We ran PBE+D3(BJ) on zirconium platinum sulfide (ZrPtS4) [P2/m] (-3% biaxial strain in the (100) plane, other dimensions held) and found that its energy relative to the unstrained structure is 19.57 meV per atom and its average in-plane stress (tensile positive) is -5.352 GPa. When TiAuPdSn [F-43m] (at 15 GPa) is calculated with SCAN, the computed band-gap energy is 0.00 eV. When In1 Mg2 O2 P1 [I4/mmm] is calculated with DFT (LDA), the computed band-gap energy is 0.00 eV. We ran WC on rock-salt LaTe [Fm-3m] and found that its DOS near EF (about ±0.2 eV) is 0.673 states/eV per atom and its average Fermi velocity is 6.814 10⁵ m/s. When Nb2Re2Se7Te [Pm] is calculated with r2SCAN+rVV10, the DOS near EF (about ±0.4 eV) is 0.493 states/eV per atom. We ran vdW-DF-C09 on B1 Ga1 P2 [R3m] (remark: without LO-TO splitting) and found that its highest Γ-point phonon frequency is 723 1/cm. We ran DFT-PBE on TiNbN2 [P4/mmm] (-0.75% biaxial strain in the (001) plane) and found that its computed band-gap energy is 0.00 eV. When cubic CaSnO3 is calculated with DFT-PBE, the volume is 13.4 A^3/atom. Measurements on CaSnO3 (Pm-3m) find a volume of 12.28 Å³/atom (diffraction). We ran DFT-PBEsol on hafnium zirconium oxide (HfZrO4) [P-4m2] (+3.6% biaxial strain in the (001) plane, other dimensions held) and found that its computed band-gap energy is 3.57 eV. When rock salt KI (at 6 GPa) is calculated with PET-MAD-S 1.6 (machine-learned potential), the volume is 34.1 A^3/atom. As measured, KI (Fm-3m) at ambient pressure has a volume of 44.09 Å³/atom (diffraction). When Nb2HfSi6 [C222] is calculated with DFT-PBE, the DOS near EF (about ±0.2 eV) is 0.227 states/eV per atom. We ran PBE+D3(BJ)-ATM on yttrium indium nitride (Y2InN3) [P-3m1] and found that its softest optical mode frequency at q = 0 (negative if unstable) is 94.87 1/cm and its ⟨ε∞⟩ is 9.015. When the Ti-Ta compound TiTa7 [P2/m] is calculated with EAM (force field) (remark: without LO-TO splitting), the highest Γ-point phonon frequency is 235 1/cm. When magnesium zinc oxide (Mg3ZnO4) [Pmmm] is calculated with PBE+D3, the volume is 9.5 A^3/atom. We ran PET-MAD-S 1.6 (machine-learned potential) on indium scandium nitride (InScN2) [Pna2_1] and found that its softest optical mode frequency at q = 0 (negative if unstable) is 100.5 1/cm. We ran PET-OMAD-S (machine-learned potential) on ruthenium silicide (RuSi) [P4/nmm] and found that its energy relative to the P213 phase is 177.4 meV per atom. When GeBiSbSe4 [I-4m2] is calculated with PET-MAD-S 1.6 (machine-learned potential), the softest optical mode frequency at q = 0 (negative if unstable) is -147.3 1/cm. When magnesium hydride (MgH2) [Imma] (started as C2/m) is calculated with GW (G0W0@LDA), the computed Eg (direct) is 5.191 eV. We ran DFT-PBE on C2 Si1 Ti1 [P3m1] (at 9 GPa) and found that its softest optical mode frequency at q = 0 (negative if unstable) is 82.37 1/cm, its ⟨ε∞⟩ is 12.61 and its mean long-wavelength refractive index is 3.550. When mercury telluride (HgTe) [P6_3mc] is calculated with PET-OMat-S+D3(BJ) (machine-learned potential), the volume is 35.2 A^3/atom. As measured, HgTe (F-43m) has a volume of 33.85 Å³/atom (diffraction). When Cl2 F4 K2 Re1 [P4/mmm] is calculated with DFT-PBE, the volume is 22.4 A^3/atom. When nickel iron boride (NiFe7B4) [Cmm2] is calculated with DFT-PBEsol, the DOS near EF (about ±0.4 eV) is 0.819 states/eV per atom, the spin polarisation near the Fermi level is -11.82 % and the largest single-site spin moment (m_max) is 1.864 μ_B. We ran SevenNet-0 (machine-learned potential) on Ge1 Si9 [I-4] and found that its ΔHf is 0.00 eV per atom. We ran PET-MAD-S 1.6 (machine-learned potential) on Al3 As3 Ga2 Sb2 [R3m] and found that its volume is 25.3 A^3/atom. When chromium manganese phosphide (CrMnP) [P4/nmm] is calculated with DFT-PBE, the ρ_calc is 6.513 g cm⁻³, the mean NN distance is 2.304 Å, the unit-cell parameter a is 3.458 Å, the length of lattice vector c is 5.881 Å and the avg. NN distance at the Cr site (9 neighbors) is 2.544 Å. When GaAlN2 [P3m1] (P3m1 order with 50% unlike pairs) is calculated with HSE06@PBE, the computed band-gap energy is 4.22 eV. We ran PBE+U on strontium chromium indium oxide (Sr4Cr2InO9) [Fmm2] and found that its volume is 13.9 A^3/atom. When O2 Si1 [P6_222] (+1.2% biaxial strain in the (0001) plane) is calculated with DFT-r2SCAN, the electron effective mass is 0.52 m_e. Experiment gives O2 Si1 (amorphous) an electron mass of 0.5 m_e (film, tunnelling effective mass, thermally grown thin oxide, Fowler-Nordheim tunnelling). When lead hafnium titanium oxide (Pb2HfTiO6) [P4mm] is calculated with DFT-PBEsol (remark: without LO-TO splitting), the highest Γ-point phonon frequency is 777 1/cm. We ran DFT-PBE on tungsten cobalt germanide (WCoGe) [P-62m] (spins ferromagnetic) and found that its DOS near EF (about ±0.4 eV) is 0.987 states/eV per atom, its spin polarisation near the Fermi level is -15.89 % and its largest single-site spin moment (m_max) is 0.722 μ_B. When zirconium titanium selenide (ZrTiSe4) [P2/m] (-1% biaxial strain in the (100) plane) is calculated with DFT (LDA), the DOS near EF (about ±0.2 eV) is 0.235 states/eV per atom, the energy relative to the unstrained structure is 2.020 meV per atom and the average in-plane stress (tensile positive) is -1.478 GPa. When CoRh4Al5 [P4/m] is calculated with PW91, the DOS near EF (about ±0.2 eV) is 0.301 states/eV per atom.